compound & space group & case & measured & method & remark & result \\
\hline
TiCoPtAl & Pmmm, #47 & - & - & EAM (force field) & doubtful: it relaxed to a cell whose proportions differ from the given one's by over 8% & bulk modulus 172 GPa \\
Hf$_{7}$ZrCN$_{7}$ & P1, #1 & - & - & DFT-PBE & - & mean density of states in a window of roughly ±0.4 eV centred on E$_{F}$ 0.231 states/eV per atom \\
GaS & - & tin replacing gallium (Sn$_{\mathrm{Ga}}$) in a sheet, 1 in 18 & - & HSE03 & - & CBM depth below vacuum 4.04 eV \\
Co2B & I4/mcm & (101) surface, 6.4 Å film & - & DFT-PBE & - & work function 4.42 eV \\
FeCo3 & Fm-3m & - & - & MEAM (force field) & - & alloy formation energy referenced to the Im-3m phases of iron and cobalt -77.47 meV/atom \\
BeCo & Pm-3m & - & - & PBE+rVV10L & - & mean density of states in a window of roughly ±0.4 eV centred on E$_{F}$ 0.890 states/eV per atom; spin polarisation of the electronic states near the Fermi level -39.64 %; maximum local spin moment 0.381 μB; polarization-averaged intraband plasma energy 7.152 eV; ⟨ρλ⟩ (orientational average) 4.733 10⁻¹⁶ Ω m² \\
AgAlSeTe & I2$_{1}$2$_{1}$2$_{1}$, #24 & neutral silver vacancy defect (Vac$_{\mathrm{Ag}}$), 32-atom cell, from the pure elements & - & DFT-PBEsol & - & E$_{form}$ 0.70 eV \\
(110) TiCu surface & P4/mmm, #123 & 3.7 Å film & - & DFT-PBE & - & work function 3.77 eV \\
cubic GaAs & - & neutral arsenic vacancy defect (Vac$_{\mathrm{As}}$), 54-atom cell, As-rich & - & DFT-PBE & - & E$_{form}$ 2.81 eV \\
AlSb & - & thin (110)-oriented layer, about 8 Å thick, with As for the outermost Sb & - & revPBE & - & mean density of states in a window of roughly ±0.2 eV centred on E$_{F}$ 0.254 states/eV per atom \\
(11-20) ordered Cd$_{0.5}$Mg$_{0.5}$Te surface & P3m1, #156 & 7.0 Å film & - & HSE06@PBE & - & CBM depth below vacuum 3.29 eV \\
ordered Ge$_{0.375}$Si$_{0.625}$ & Cmm2, #35 & neutral silicon vacancy defect (Vac$_{\mathrm{Si}}$) (site 3 of 3), 32-atom cell, Ge-rich & - & DFT (r2SCAN) & - & E$_{form}$ 3.52 eV \\
In6TeSe3S2 & - & sheet & - & DFT-PBEsol & - & lattice parameter a 6.917 Å; out-of-plane distance between the outermost atoms 5.533 Å \\
MgNiO$_{2}$ & R-3m, #166 & - & - & PBEsol+U & - & magnetization M 0.50 μB/atom \\
Li$_{4}$PCl & R-3m, #166 & - & - & DFT-PBE & - & bulk modulus 23 GPa \\
(11-20) ordered Ga$_{0.5}$Al$_{0.5}$As$_{0.5}$Sb$_{0.5}$ surface & R3m, #160 & 8.5 Å film & - & DFT-PBE & - & IP 4.90 eV \\
SnGeSSe & R3m & (11-20) surface, 4.0 Å film & - & DFT (LDA) & - & calculated band-gap energy 1.08 eV \\
(010) NbWMo surface & Fmm2, #42 & 9.0 Å film & - & DFT-PBE & doubtful: it includes the strain energy of another functional's geometry & surface energy per unit area 2.78 J/m^2 \\
ordered Cd$_{0.75}$Hg$_{0.25}$Se$_{0.25}$S$_{0.75}$ & Pm, #6 & - & - & DFT-PBE & - & formation energy from the elements -0.53 eV atom⁻¹ \\
(11-20) ordered CdS$_{0.5}$Se$_{0.5}$ surface & P3m1, #156 & 8.6 Å film & - & HSE06@PBE & - & IP 6.59 eV \\
cubic diamond (C) & - & (111) surface, 16.5 Å film, hydrogen-capped & bulk C (diamond, Fd-3m): band gap 5.3 eV (300 K) & PBE0@PBE & - & calculated band-gap energy 3.89 eV \\
In$_{2}$GaSb$_{3}$ & P3m1, #156 & - & - & DFT-PBEsol & - & C$_{44}$ 20.40 GPa; ν$_{H}$ 0.284; H$_{V}$ (empirical estimate) 3.425 GPa; longitudinal wave velocity of the polycrystalline aggregate 3.651 km s⁻¹; polycrystalline transverse sound velocity 2.005 km s⁻¹; θ$_{D}$ from elastic constants 208.3 K \\
(001) Fe$_{2}$Mn surface & I4/mmm, #139 & 15.9 Å film & - & DFT (r2SCAN) & doubtful & mean density of states in a window of roughly ±0.2 eV centred on E$_{F}$ 0.796 states/eV per atom; spin polarisation of the electronic states near the Fermi level -17.62 %; maximum local spin moment 2.925 μB \\
In2TeSe & - & sheet & - & LAK & doubtful & IP 5.82 eV \\
NbSnS4 & P2/m & - & - & PBE+D3(BJ) & - & lattice parameter a 5.590 Å; cell length b 3.507 Å; cell parameter along the c axis 6.442 Å \\
(11-20) CdGeP$_{2}$ surface & R3m, #160 & 6.0 Å film & - & DFT-PBEsol & - & surface energy per unit area 0.52 J/m^2 \\
GeBi$_{2}$Te$_{4}$ & R-3m, #166 & lead replacing bismuth (Pb$_{\mathrm{Bi}}$), 1 in 8 & - & rev-vdW-DF2 & - & lattice parameter a 4.345 Å; cell parameter along the c axis 41.43 Å; mean dopant–neighbour distance over the 6 closest atoms 3.213 Å; relative change in volume per atom -0.730 % \\
(110) NbP surface & I4$_{1}$md, #109 & 12.9 Å film & - & DFT-PBEsol & - & surface energy per unit area 2.52 J/m^2 \\
orthorhombic GeSe & - & 2D slab, 3 layers & GeSe (Pnma): electron affinity 4.27 eV (ionisation energy less the band gap) & r2SCAN+rVV10 & - & CBM depth below vacuum 3.69 eV \\
(11-20) ordered Mg$_{0.4}$Hg$_{0.2}$Zn$_{0.4}$Te surface & R3m, #160 & 9.0 Å film & - & DFT-PBE & - & average nearest-neighbor distance ⟨d$_{NN}$⟩ 2.702 Å; vertical distance between the film's topmost and bottommost nuclei 7.748 Å; smallest interatomic separation 2.614 Å \\
Si2CGe & P3m1 & - & - & PET-OMat-S (machine-learned potential) & - & formation energy from the elements 0.38 eV atom⁻¹ \\
Pt4GeSi3 & Pm & - & - & LAK & doubtful: it includes the strain energy of another functional's geometry & formation energy from the elements -0.53 eV atom⁻¹ \\